MACE-MPA-0+D3(BJ) (machine-learned potential) gives ordered CsSnBr1.5I1.5 (Pmmm) a lowest q = 0 optical phonon frequency ν_opt (minus sign if imaginary) of -46.85 cm⁻¹.
r2SCAN+rVV10 gives strontium dioxide (SrO2) (I4/mmm) a theoretical VBM–CBM gap of 3.39 eV.
GGA-PBEsol gives ordered ZnS0.5Te0.5 (P3m1) (uniaxial strain ε = -0.75% along [1-100]) a ΔE vs. the undeformed cell of 0.447 meV atom⁻¹ and a uniaxial stress (tension positive) of -0.550 GPa.
HSE gives ZnMgAsI (P3m1) a theoretical VBM–CBM gap of 1.36 eV.
LDA predicts that MnFe2Al (I4/mmm) (at 6 GPa) has a net magnetization of 0.00 μB per atom. Measurements on MnFe2Al (Fm-3m) at ambient pressure find a saturation moment per atom of 0.3425 μB (2 K, spontaneous magnetization).
rSCAN predicts that L12 InAg3 has an average volume per atom of 18.3 Å³/atom. Experimentally, it has a volume of 17.79 Å³/atom (diffraction).
GGA-PBEsol gives Sn2Cu3Co3 (Pmm2) (uniaxial strain ε = -2.4% along [100]) an average volume per atom of 12.8 Å³/atom.
GGA-PBEsol gives AlScYN3 (Imm2) a theoretical min. direct gap of 1.106 eV.
WC predicts that SnSrAu2O4 (P-3m1) has a theoretical VBM–CBM gap of 0.00 eV.
PBE+U gives ZnMn9Mg2O16 (C2) a lattice parameter a of 8.263 Å, a cell parameter along the b axis of 8.192 Å, a unit cell dimension c of 9.463 Å and a β angle of the conventional unit cell of 90.00 degrees.
LDA gives SnZnO2 (I4mm) a hole conductivity effective mass (directional harmonic mean) of 0.540 m₀, an elastic tensor component C11 of 133.0 GPa, an elastic tensor component C12 of 133.0 GPa, an elastic tensor component C13 of 56.85 GPa and an elastic tensor component C33 of 169.5 GPa.
HSE06@PBE predicts that carbon dioxide (CO2) (C2) ((001) plane strained biaxially by -1.5%) has a theoretical VBM–CBM gap of 10.22 eV.
GGA-PBE gives MoNbTi2N4 (P3m1) (uniaxial strain ε = +1% along [1-100]) an average volume per atom of 10.2 Å³/atom.
SCAN gives WSSe (P-6m2) (-3% (0001) biaxial strain, out-of-plane dimension fixed) a theoretical min. direct gap of 1.446 eV. In experiments on WSSe (alloy, P63/mmc), the optical gap is 1.77 eV (1 layer, micro-photoluminescence peak).
GGA-PBE predicts that SbVBi2I2 (P-6m2) has a net magnetization of 0.43 μB per atom.
HSE gives a sheet of Sn2TiSe6 (uniaxially strained by +3% along a shortest lattice vector, transverse dimensions unchanged) an E_vac − E_CBM of 5.58 eV.